We ran HSE06+D3(BJ) on CaS2C2O6H6 [R-3] (on the lattice of CaS2C2O6F6) and found that its theoretical band gap is 6.10 eV.
When Np [Pnma] is calculated with CHGNet 0.3.0 (machine-learned potential), the G<sub>VRH</sub> is 33.18 GPa, the E<sub>VRH</sub> is 94.41 GPa, the ν (Hill average) is 0.422, the speed of sound (longitudinal, polycrystalline) is 3.404 km s⁻¹, the polycrystalline transverse sound velocity is 1.247 km s⁻¹ and the Debye temperature derived from elastic moduli is 159.6 K. Measurements on it find a shear modulus of 82.8 GPa (polycrystal, 298 K, ultrasonic pulse overlap), a Young's modulus of 200 GPa (polycrystal, 298 K, From ultrasonic longitudinal and shear speeds), a Poisson's ratio of 0.22 (polycrystal, 298 K, From ultrasonic longitudinal and shear speeds), a longitudinal speed of sound of 3.34 km/s (polycrystal, 298 K, Ultrasonic pulse overlap), a transverse speed of sound of 2 km/s (polycrystal, 298 K, Ultrasonic pulse overlap) and a Debye temperature of 163 K (298 K, calorimetric).
When TiFe2Al [P4/mmm] (-0.75% biaxial strain in the (100) plane) is calculated with r2SCAN, the volume is 12.1 Å^3/atom.
When Si<sub>3</sub>GeC<sub>6</sub> [Cm] (+1.2% uniaxial strain along [100]) is calculated with r2SCAN, the longest Si–neighbour distance in the first coordination sphere is 1.972 Å and the average transverse strain is -0.127 %.
We ran PBEsol+U on LiLu<sub>2</sub>FeO<sub>6</sub> [R-3] (spins up-up-down) and found that its magnetic moment per atom is 0.10 μ_B/atom.
We ran v2-sregTM on Ti2Se3Te [P-6m2] and found that its near-Fermi-level density of states (DOS, window half-width ≈ 0.4 eV) is 0.612 states/eV per atom.
When V<sub>2</sub>Ni<sub>7</sub> [C2/m] is calculated with PBEsol (remark: doubtful: it relaxed to a cell whose proportions differ from the given one's by over 8%), the volume is 11.0 Å^3/atom.
We ran PBEsol+DMFT on LaMnTiGe<sub>2</sub> [I-4m2] and found that its largest paramagnetic-state d-shell local moment at long times is 2.243 Bohr magnetons and its highest instantaneous on-site magnetic moment of the d electrons is 2.861 Bohr magnetons.
We ran MS2 on LaRuZn [P-62m] and found that its theoretical band gap is 0.00 eV.
When La<sub>2</sub>PdHgSb<sub>2</sub>O<sub>2</sub> [P-4m2] is calculated with LDA, the near-Fermi-level density of states (DOS, window half-width ≈ 0.2 eV) is 0.327 states/eV per atom.
When KMnCl3 [Pm-3m] (at 4 GPa) is calculated with HSE06, the volume is 23.3 Å^3/atom.
When Fe5Al6 [Immm] (+0.5% biaxial strain in the (010) plane) is calculated with PBEsol+DMFT, the largest paramagnetic-state d-shell local moment at long times is 1.609 Bohr magnetons, the highest instantaneous on-site magnetic moment of the d electrons is 2.121 Bohr magnetons and the QP mass enhancement is 2.700.
We ran r2SCAN on Li<sub>2</sub>YScS<sub>4</sub> [P2/m] and found that its bulk modulus K is 56 GPa.
We ran rev-vdW-DF2 on C<sub>2</sub>GeSi [R3m] (-3% biaxial strain in the (0001) plane) and found that its near-Fermi-level density of states (DOS, window half-width ≈ 0.2 eV) is 0.210 states/eV per atom, its ΔE vs. the undeformed cell is 29.01 meV atom⁻¹ and its average in-plane normal stress (+ tensile, − compressive) is -13.30 GPa.
When ZnHgSe<sub>2</sub> [P-4m2] is calculated with Stillinger-Weber (force field), the lowest q = 0 optical phonon frequency ν<sub>opt</sub> (minus sign if imaginary) is 47.47 cm^-1.
We ran HSE06 on a two-dimensional crystal of VCl<sub>3</sub> (remark: doubtful: this k-mesh is coarse for a metal) and found that its VBM depth below vacuum is 7.84 eV.
We ran r2SCAN on WO<sub>2</sub> [I4<sub>1</sub>/amd] and found that its volume is 10.8 Å^3/atom. In experiments on WO2 (P21/c), the volume is 11.09 Å³/atom (diffraction).
We ran MACE-MPA-0 (machine-learned potential) on Sc<sub>2</sub>NiIn<sub>8</sub> [P4/mmm] and found that its lowest q = 0 optical phonon frequency ν<sub>opt</sub> (minus sign if imaginary) is 45.35 cm^-1.
We ran PBEsol on CsBrCl<sub>6</sub> [C2/m] and found that its hole effective mass (harmonic mean over directions) is 1.160 m_0.
When CuAu<sub>2</sub>Sb [Pmmm] is calculated with LDA (remark: doubtful), the near-Fermi-level density of states (DOS, window half-width ≈ 0.2 eV) is 0.382 states/eV per atom and the avg. Fermi velocity v<sub>F</sub> is 9.391 10⁵ m/s.
When Ti2TaV3C4 [P-3m1] is calculated with HISS (remark: doubtful: the cell isn't fully relaxed), the volume is 11.5 Å^3/atom.
When V<sub>6</sub>CoPd [Pm-3] is calculated with LDA, the near-Fermi-level density of states (DOS, window half-width ≈ 0.2 eV) is 1.323 states/eV per atom.
When Ti<sub>2</sub>W<sub>2</sub>C<sub>3</sub> [R-3m] is calculated with PET-OMat-S (machine-learned potential) (remark: doubtful: the cell is unstable against strain in DFT), the single-crystal elastic constant C44 is 32.51 GPa, the ν (Hill average) is 0.340, the speed of sound (longitudinal, polycrystalline) is 5.090 km s⁻¹, the polycrystalline transverse sound velocity is 2.507 km s⁻¹ and the Debye temperature derived from elastic moduli is 370.6 K.
We ran PET-OMat-S (machine-learned potential) on OsSe<sub>4</sub> [C2/m] and found that its volume is 22.0 Å^3/atom.